compound & symmetry & method & remark & result & lab value \\
\hline
Al$_{2}$SiO$_{5}$ & No. 11 & HSE06 & - & calculated lowest direct bandgap 7.27 eV & Al2SiO5 (Pnma): band gap = 9.1 eV (single crystal, XPS valence edge plus core-level electron energy loss onset) \\
ScTeI & No. 59 & HSE06 & - & calculated lowest direct bandgap 1.37 eV & - \\
double perovskite WMnCa2O6 & - & HSE06 & - & calculated lowest direct bandgap 3.15 eV; ρ$_{calc}$ 5.73 g/cm3; energy above the convex hull of competing phases 2 meV/atom & - \\
Cs$_{2}$HgS$_{2}$ & No. 139 & HSE06 & - & calculated lowest direct bandgap 3.10 eV & - \\
ordered Ba$_{0.5}$Sr$_{0.5}$I$_{2}$ & No. 29 & HSEsol & - & calculated lowest direct bandgap 4.82 eV; ρ$_{calc}$ 4.70 g/cm3 & - \\
ordered Rb$_{1.5}$Na$_{0.5}$PdH$_{2}$ & No. 11 & HSE06 & - & calculated lowest direct bandgap 1.10 eV & - \\
RbSiF$_{5}$ & No. 33 & PBE0 & - & calculated lowest direct bandgap 10.30 eV; ρ$_{calc}$ 3.24 g/cm3; energy above the convex hull of competing phases 19 meV/atom & - \\
PbThF$_{6}$ & No. 187 & HSE06 & - & calculated lowest direct bandgap 5.81 eV & - \\
PrN & P63/mmc & PBE & 4f levels left out & calculated lowest direct bandgap 0.32 eV & PrN (Fm-3m): smallest direct gap = 1.03 eV (optical absorption edge) \\
AgGaI$_{4}$ & No. 82 & HSE06 & - & calculated lowest direct bandgap 3.46 eV & - \\
KSe & No. 189 & HSE06 & - & calculated lowest direct bandgap 2.23 eV & - \\
Na$_{2}$BaFeV$_{2}$O$_{8}$ & No. 164 & r²SCAN+U & - & calculated lowest direct bandgap 1.73 eV & - \\